Computed values

With r²SCAN, we obtain for rhombohedral PdSnF₆ (space group R3̄, rhombohedral) (+0.75% (0001) biaxial strain) (remark: doubtful: two programs disagree under PBEsol) a volume of 14.8 Å³/atom.
With GGA-PBEsol, we obtain for tetragonal Ti₃Ga (space group I4/mmm, tetragonal) a volume of 15.8 Å³/atom. As measured, Ti3Ga (P63/mmc) has a volume of 16.54 Å³/atom (diffraction).
With PET-OMat-S (machine-learned potential), we obtain for tetragonal Y₃ZnIn₂ (space group P4/mmm, tetragonal) a volume of 25.4 Å³/atom.
With r2SCAN+rVV10, we obtain for tetragonal CoNiZn₂ (space group P4/mmm, tetragonal) a volume of 11.7 Å³/atom.
With SevenNet-l3i5 (machine-learned potential), we obtain for hexagonal Sc₃Ir₂In₃ (space group P6̄2m, hexagonal) a volume of 20.2 Å³/atom.
With r²SCAN, we obtain for Al3BP3Sb (space group P3m1) (at 4 GPa) a volume of 19.3 Å³/atom.
Calculations on HfMoB4 (space group Immm) with BEEF-vdW yield a volume of 9.3 Å³/atom.
Calculations on tetragonal LaGa₆Al (space group P4/mmm, tetragonal) with optB88-vdW yield a volume of 21.0 Å³/atom.